DFT results

According to r²SCAN, PtPd₆Gd [Fm3̄m, cubic] has a volume of 16.0 Å³/atom. According to r²SCAN, SrRb₂P₄O₁₂ [I4̄, tetragonal] has a volume of 15.7 Å³/atom. According to vdW-DF-cx, MgO2H2 [I41/amd] has a formation energy of -1.64 eV atom⁻¹. In the lab, MgO2H2 (P-3m1) shows a formation enthalpy of -924.2 kJ/mol (298 K, crystalline). At the r²SCAN level, copper carbodiimide (CuCN₂) [Cmcm, orthorhombic] shows a net magnetization of 0.00 Bohr magnetons per atom. According to PBE, YSbF₈ [P4₂/mmc, tetragonal] has a mass density of 2.90 g cm⁻³, a signed distance to the hull of all other phases (positive above) of -16 meV atom⁻¹ and a cohesive energy (E_coh) of 4.58 eV atom⁻¹. At the PBEsol level, silver iodate (AgIO₃) [C2, monoclinic] shows a mass density of 5.65 g cm⁻³. In experiments on AgIO3 (orthorhombic, Pca21), the density is 5.89 g/cm³. At the PBE level, Co₃TmB₂ [P6/mmm, hexagonal] shows a formation energy of -0.53 eV atom⁻¹. According to r2SCAN+rVV10, AlCl₂F [Immm, orthorhombic] has a volume of 17.9 Å³/atom. At the HSE06 level, calcium zinc oxysulfide (CaZnOS) [P6₃mc, hexagonal] shows a theoretical lowest direct bandgap of 4.11 eV. In the lab, it shows a band gap of 3.7 eV (experimental value quoted from Sambrook et al. 2007). According to r2SCAN+rVV10, PbSeBr₆ [R3̄, rhombohedral] has a mass density of 5.11 g cm⁻³, a signed distance to the hull of all other phases (positive above) of 70 meV atom⁻¹ and a cohesive energy (E_coh) of 2.26 eV atom⁻¹. At the HSE06 level, MnCaN₂ [R3̄m, rhombohedral] shows a formation energy of -0.54 eV atom⁻¹. According to PBE, Pd₃LaO₄ [Pm3̄n, cubic] has a formation energy of -1.35 eV atom⁻¹. According to r²SCAN, NaAlC₂O₆ [R3̄, rhombohedral] has a mass density of 2.91 g cm⁻³, a signed distance to the hull of all other phases (positive above) of -83 meV atom⁻¹ and a cohesive energy (E_coh) of 5.78 eV atom⁻¹. At the PBE level, Pb₂OF₂ [P4₂/nmc, tetragonal] shows a mass density of 7.52 g cm⁻³, a signed distance to the hull of all other phases (positive above) of -12 meV atom⁻¹ and a cohesive energy (E_coh) of 4.14 eV atom⁻¹. In experiments on it, the density is 8.16 g/cm³ (single crystal, measured density). According to PBE, VBaO₃ [P6₃/mmc, hexagonal] has a site magnetic moment (max.) of 0.17 μ_B, a saturation magnetic polarisation J_s of 0.03 T, a spin polarization ratio at the Fermi energy (absolute value) of 88 % and an energy advantage of parallel spin alignment over the best alternative arrangement of 0.0 meV per magnetic atom. At the PBE level, YbF2 [Fm-3m] shows a theoretical energy band gap of 0.00 eV. At the a study of an altermagnet's splitting in HSE06 (with r2SCAN's k-mesh correction) level, CoFeO₅As [C2/c, monoclinic] (remark: from a coarse k-mesh) shows a mean AM spin splitting at the HSE06 level of 0.077 eV. According to r2SCAN+U, CoZnLa₂O₆ [R3̄, rhombohedral] has a theoretical energy band gap of 1.59 eV. According to r2SCAN+rVV10, Sc₃PS₂Br₂ [Immm, orthorhombic] has a formation energy of -1.98 eV atom⁻¹. At the r²SCAN level, CuSrIO₆ [P2/m, monoclinic] shows a volume of 13.8 Å³/atom. According to G₀W₀@r2SCAN, InTlSi₂Se₆ [P1, triclinic] (start: r²SCAN) has a minimum direct G0W0 band gap (r2SCAN starting point) of 3.68 eV and a r2SCAN-based G0W0 direct–fundamental gap difference of 0.08 eV. At the HSE06 level, CuCrSe2 [R3m] shows a theoretical lowest direct bandgap of 1.72 eV. At the r2SCAN+rVV10 level, scandium oxychloride (ScOCl) [Pmmn, orthorhombic] shows a volume of 18.4 Å³/atom. At the r²SCAN level, MgBF₄Br [P4₂/mmc, tetragonal] shows a formation energy of -2.93 eV atom⁻¹.